Simulation summary

crystal, space group, case, method, remark, result, experiment
hexagonal SnZnTi4N2, "P-6m2, hexagonal", "(0001) biaxial strain, ε = -0.5%", PET-OMAD-S (machine-learned potential), -, mean atomic volume 13.2 Å³/atom, -
hexagonal GaInY2S6, "P-6m2, hexagonal", -, HSE06, -, computed E_gap 1.30 eV, -
tetragonal NbZrN2, "I41/amd, tetragonal", -, LDA, doubtful: it includes the strain energy of another functional's geometry, formation energy from the elements -1.99 eV atom⁻¹, -
tetragonal Zr2ScC3, "I4/mmm, tetragonal", "(110) biaxial strain, ε = +4.5%", revTPSS, -, electronic density of states near the Fermi level (within about 0.2 eV) 0.331 states/eV per atom, -
tetragonal BST50, "P4/mmm, tetragonal", "(100) biaxial strain, ε = +1.2%", GGA-PBE, -, computed lowest direct bandgap 1.931 eV, "BaSrTi2O6 (alloy, Pm-3m): smallest direct gap = 3.96 eV (film, optical transmittance)"
hexagonal CoMnP, "P-62m, hexagonal", "(0001) biaxial strain, ε = +2.4%", GGA-PBEsol, -, electronic density of states near the Fermi level (within about 0.2 eV) 0.544 states/eV per atom; degree of spin polarisation around E_F -54.75 %; maximum spin magnetic moment on a single atom 2.819 Bohr magnetons, -
orthorhombic Hf2YLaO7, "Imma, orthorhombic", "(100) biaxial strain, ε = -1%", PBE0@PBE, -, computed lowest direct bandgap 6.205 eV, -
wurtzite zinc selenide, -, -, GW (G0W0 from PBEsol), -, computed E_gap 2.36 eV, band gap = 2.8 eV (wurtzite)
Ir3PdFe3, R3, -, GGA-PBEsol, doubtful, electronic density of states near the Fermi level (within about 0.2 eV) 1.176 states/eV per atom, -
rhombohedral In4TeSe2S, "R3m, rhombohedral", "(0001) biaxial strain, ε = -0.75%", PBE+D3(BJ), -, direction-averaged hole mass m_h (harmonic mean) 0.212 m₀; energy relative to the unstrained structure 0.793 meV/atom; direction-averaged in-plane stress σ_ip (positive for tension) -0.556 GPa, -
wurtzite cadmium telluride, -, optimized starting from the Cmc2_1 phase, GGA-PBE, -, computed E_gap 0.62 eV, "CdTe (wurtzite, P63mc): band gap = 1.53 eV (nanostructure, micro-photoluminescence)"
hexagonal zirconium disulfide, "P63mc, hexagonal", -, GGA-PBE, doubtful: it includes the strain energy of another functional's geometry, formation energy from the elements -1.62 eV atom⁻¹, "ZrS2 (trigonal, P-3m1): formation enthalpy = -1.97 eV/atom"